Computed values

Co4ZnGa11 (P2/m, #10) by DFT (r2SCAN) -> bulk modulus B 114 GPa
PrPdIn (P-62m, #189) by DFT (r2SCAN) -> bulk modulus B 85 GPa
Fe5Pt6Ge (Immm, #71) by DFT (r2SCAN) -> bulk modulus B 211 GPa
Ba2YV3O11 (P21/c) by r2SCAN+U -> bulk modulus B 72 GPa
spinel Sn3N4 (Fd-3m) by r2SCAN+rVV10 -> bulk modulus B 192 GPa [measured: bulk modulus = 158 GPa (powder, high-pressure X-ray diffraction in argon)]
CaMnGe (P4/nmm, #129) by DFT (r2SCAN) -> bulk modulus B 57 GPa
Zr3AuS (Cmcm, #63) by r2SCAN+rVV10 -> bulk modulus B 138 GPa
Y4Pt3 (I-43d) by DFT (PBEsol) -> bulk modulus B 91 GPa
lithium cyanide (LiCN) (Pnma, #62) by DFT (r2SCAN) -> bulk modulus B 8 GPa
Tb3Fe5O12 (Ia-3d) by r2SCAN+U -> bulk modulus B 168 GPa
Hg8Cd15PdSe16S8 (P1, #1) by r2SCAN+rVV10 -> bulk modulus B 55 GPa
Ba2Ag5Zn5 (Amm2) by r2SCAN+rVV10 -> bulk modulus B 60 GPa